## SiCO4 in P2_1, +0.8% biaxial strain in the (010) plane
PBE0@PBE results
calculated band gap: 9.33 eV

## CdIn2Se4 in P-42m, +1% biaxial strain in the (001) plane, other dimensions held
HSE06@PBE results
calculated band gap: 1.64 eV
experiment: unstrained CdIn2Se4 (P-42m): band gap = 1.55 eV (photocurrent spectral response in a photoelectrochemical cell)

## Ga2SeS in P-6m2, at 3 GPa
LDA results
calculated band gap: 0.88 eV

## KNaMgF4 in I4mm, -3.6% biaxial strain in the (001) plane
GW (G0W0@PBE) results
calculated band gap: 10.45 eV

## Sn2Ge2Se3Te in Pm
GW (G0W0@PBE) results
calculated band gap: 0.81 eV

## PdNiSi2 in Pmn2_1, -3.6% biaxial strain in the (010) plane
GGA-PBEsol results
calculated band gap: 0.00 eV

## KNaI2 in R-3m, +3% biaxial strain in the (0001) plane
GW (G0W0@PBE) results
calculated band gap: 5.73 eV

## LiAg3Cl4 in C2/m, +3% biaxial strain in the (001) plane, other dimensions held
PBE+D3(BJ) results
calculated band gap: 1.44 eV